First-principles data

Within Stillinger-Weber (force field), trigonal CdHg2S3 in P3m1, No. 156 is found to have a mean atomic volume of 25.0 Å³/atom.
orthorhombic BAlNSb in Pmc21, No. 26 was studied in RPBE (remark: doubtful: it includes the strain energy of another functional's geometry), where its ΔHf equals -0.04 eV/atom.
Within PBEsol+D3, NaLiS2 in P3m1 (+1.5% biaxial strain in the (0001) plane) (remark: doubtful) is found to have a hole conductivity effective mass (directional harmonic mean) of 1.289 mₑ.
rhombohedral ordered PbHgS1.5Se0.5 in R3m, No. 160 was studied in MACE-MPA-0 (machine-learned potential) (remark: without LO-TO splitting), where its highest optical phonon frequency at Γ equals 229 cm⁻¹.
In experiments on PbTiO3 (P4mm), the volume is 12.62 Å³/atom (298 K, diffraction). Within DFT (PBEsol), orthorhombic PbTiO3 in Amm2, No. 38 is found to have a mean atomic volume of 12.3 Å³/atom.
ZnSnO3 in R3c (-2.4% biaxial strain in the (0001) plane) was studied in DFT (PBE), where its me* equals 0.19 mₑ.
monoclinic ordered Ga0.5Al0.5As in Cm, No. 8 (uniaxial [100] strain of +1.5%, laterally clamped) was studied in GFN1-xTB (tight binding), where its E(ε) − E(0) equals 1.724 meV per atom and its σ (uniaxial, tension positive) equals 1.597 GPa.
In the lab, As (Cmce) shows a volume of 22.13 Å³/atom (diffraction). arsenolamprite (As) was studied in PBE+D3(BJ), where its mean atomic volume equals 21.7 Å³/atom.
Within DFT-LDA, rhombohedral Sn2S3O12 in R-3, No. 148 (under biaxial strain of -3% in the (0001) plane) is found to have a computed band gap Eg of 2.85 eV.
orthorhombic ordered In0.75Ga0.25P0.25Sb0.75 in Pmm2, No. 25 (in the unit cell of In3GaAsSb3) was studied in DFT (PBEsol), where its mean distance to the closest neighbouring atom equals 2.697 angstrom and its mean distance d_avg of the 4 nearest atoms from the P site equals 2.631 angstrom.
orthorhombic MoAg in Cmmm, No. 65 was studied in r2SCAN meta-GGA, where its mean atomic volume equals 16.2 Å³/atom.
Within r2SCAN meta-GGA, ZrHfO4 in I-4m2 is found to have a ΔHf of -3.83 eV/atom.
Experiment gives Ga0.5Al0.5N (alloy, P63mc) an electronic permittivity of 4.4 (film, in the basal plane, infrared ellipsometry). Within DFT (PBE), trigonal ordered Ga0.5Al0.5N in P3m1, No. 156 (under biaxial strain of -0.75% in the (11-20) plane) is found to have a frequency of the lowest Γ-point optical mode (negative values denote imaginary frequencies) of 181.4 cm⁻¹, an average high-frequency dielectric constant of 5.120 and a direction-averaged n(0) of 2.263.
Within RPBE, rhombohedral ordered Cs0.5Rb0.5Cl in R-3m, No. 166 is found to have a mean atomic volume of 45.0 Å³/atom.
Within PBE+D3(BJ), monoclinic Ti2P2As3Br3 in Cm, No. 8 (in the unit cell of Ti2P2As3I3) is found to have a DOS near EF (about ±0.2 eV) of 0.430 states/eV per atom.
tetragonal ordered Ge0.25Si0.75 in P-4m2, No. 115 was studied in DFT (PBEsol), where its Voigt–Reuss–Hill shear modulus equals 59.32 GPa, its Hill Young's modulus EH equals 145.2 GPa, its stiffness matrix element C11 equals 175.0 GPa, its stiffness matrix element C12 equals 30.75 GPa and its stiffness matrix element C13 equals 57.68 GPa.